Computed values

Task: estimate the DFT-PBE result for a 2D slab of TaAsCl (remark: doubtful).
Answer: E_vac − E_F 5.1 eV

Task: estimate the rSCAN result for orthorhombic ZnSiN2 [Pna21, #33].
Answer: CBM effective mass 0.32 m₀

Q: What does DFT-PBE give for cubic Hf6Ni16Sn6Ge [Fm-3m, #225]?
A: The maximum local spin moment is 0.000 μ_B.

Task: estimate the DFT-PBEsol result for hexagonal ordered InGa0.5Al0.5O3 [P-6m2, #187] ([0001] axis strained uniaxially by +1.6%).
Answer: CBM effective mass 0.23 m₀

Task: estimate the RPBE result for trigonal PdTe2 [P-3m1, #164] (+1.2% (0001) biaxial strain).
Answer: average volume per atom 26 Å³ per atom
When unstrained PdTe2 (P-3m1) is measured, the volume is 23.90 Å³/atom (113 K, diffraction).

Q: What does DFT-PBE give for cubic AuSiAs [F-43m, #216]?
A: The lowest optical phonon frequency at Γ (imaginary shown as negative) is 130.3 cm-1.

Q: What does PET-OMAD-S (machine-learned potential) give for tetragonal GeBiSbS4 [I-4m2, #119]?
A: The formation energy from the elements is -0.2 eV per atom.

Q: What does DFT-PBE give for cubic LaSnAlTiO6 [F-43m, #216] ([111] axis strained uniaxially by +2%)?
A: The lattice parameter a is 7.781 Å and the crystal density is 6.043 g cm⁻³.

Task: estimate the r²SCAN+rVV10 result for rhombohedral AlB3N4 [R3m, #160] (at 1.5 gigapascals).
Answer: computed bandgap 0.8 eV

Q: What does revPBE give for orthorhombic ordered Hf0.5Ti0.5CuGe [Cmcm, #63]?
A: The density of states within about 0.4 eV of the Fermi energy is 0.369 states/eV per atom.

Task: estimate the DFT-r2SCAN result for orthorhombic CoB [Pnma, #62] (at 10 gigapascals).
Answer: average volume per atom 7 Å³ per atom
In the lab, CoB (Pnma) at ambient pressure shows a volume of 7.86 Å³/atom (diffraction).

Task: estimate the DFT-PBE result for monoclinic In4GeO8 [C2/m, #12].
Answer: average volume per atom 14 Å³ per atom

Task: estimate the DFT-PBEsol result for Mg14CuCoO16 [P4/mmm].
Answer: average volume per atom 9 Å³ per atom

Task: estimate the PBE+U result for orthorhombic MnZr2O5 [Cmcm, #63].
Answer: formation energy from the elements -3.4 eV per atom

Task: estimate the WC result for tetragonal ordered Ba0.5Sr0.5RuO3 [P4/mmm, #123] (-3% (001) biaxial strain) (remark: doubtful).
Answer: net magnetization 0.2 μB per atom

Q: What does DFT-PBEsol give for orthorhombic LaN3O9 [C2221, #20]?
A: The average volume per atom is 16 Å³ per atom.